When SrY4Se5 (space group R-3m) is calculated with r²SCAN, the density of states within about 0.4 eV of the Fermi energy is 0.397 states/eV per atom.

When neutral antisite As on the S sublattice in La8AsTe4S3 (space group R-3m, #166) (32-atom cell) is calculated with LDA, the density of states within about 0.4 eV of the Fermi energy is 0.420 states/eV per atom.

When a neutral Cs vacancy defect (8-fold site) in Cs3NbO8 (space group I-42m, #121) (24-atom cell) is calculated with r²SCAN, the average outward breathing displacement of the defect's nearest neighbours is 0.048 Å and the maximum change in position of a host atom is 0.148 Å.

We ran r²SCAN+rVV10 on the (100) surface of Cs2SnHg2Te4 (space group C2/m) (8.1 Å film) and found that its EA is 3.19 eV.

We ran LC-ωPBE on a neutral O vacancy (next to 1 Mg, 2 Sn and 1 Zn) in Mg3ZnSn2O8 (space group Imm2) (28-atom cell) and found that its computed largest gap near EF is 7.307 eV and its computed E_gap (HOMO-LUMO) is 7.307 eV.

We ran HSE06@PBE on a two-dimensional structure of bulk Janus 2H-MoSSe (3 layers) (remark: doubtful) and found that its EA is 5.34 eV.

We ran GGA-PBEsol on La2Au2CuPt3 (space group Cm, #8) and found that its V/N is 19.9 Å3/atom.

When InGaAl2P2SbAs (space group Cm) is calculated with r²SCAN, the D_calc is 4.246 g/cm3, the mean nearest-neighbor separation is 2.467 Å, the a is 15.22 Å, the b lattice parameter is 4.068 Å, the c-axis length is 7.085 Å and the ∠(a, c) of the conventional cell is 117.6 deg.

When a neutral Cu interstitial in Hf2Cu2Ga (space group P4/mbm) (30-atom cell) is calculated with vdW-DF-cx, the density of states within about 0.4 eV of the Fermi energy is 0.618 states/eV per atom.

When Sn substituting for In (next to 1 As and 5 Sb) in In7As3Sb4 (space group C2/m) (1 in 21) is calculated with GGA-PBEsol, the substitutional energy is -0.04 eV.

We ran HSE on a Bi-for-S substitution in Ag3AsS4 (space group I-42m, #121) (1 in 32) and found that its substitutional energy is 1.65 eV.

When rhombohedral As2Te3 is calculated with r²SCAN+D3(BJ), the a is 4.046 Å and the c-axis length is 29.77 Å. In experiments on it, a = 4.047, c = 29.492 Å (300 K, powder diffraction).

We ran OFR2 on a Pb-for-In substitution in HfPdIn (space group P31m, #157) (1 in 9) (remark: doubtful: it includes the strain energy of another functional's geometry) and found that its substitutional energy is 0.69 eV.

We ran SevenNet-0 (machine-learned potential) on FeNb2O6 (space group C2/m, #12) and found that its Hill shear modulus is 44.54 GPa, its Young's modulus (Voigt–Reuss–Hill average) is 118.0 GPa, its isotropic Poisson ratio (VRH) is 0.324, its isotropic aggregate VP is 5.976 km s⁻¹, its polycrystalline shear wave velocity is 3.047 km s⁻¹ and its θD from elastic constants is 432.4 K.

We ran r²SCAN on a Ni-for-Pd substitution in Pd6Cu2B (space group Fm-3m, #225) (1 in 24) (remark: doubtful) and found that its density of states within about 0.4 eV of the Fermi energy is 0.587 states/eV per atom.

We ran MS-PBEl on PdCu19 (space group P4/mmm, #123) (remark: doubtful: it includes the strain energy of another functional's geometry) and found that its E_form is -0.02 eV/atom.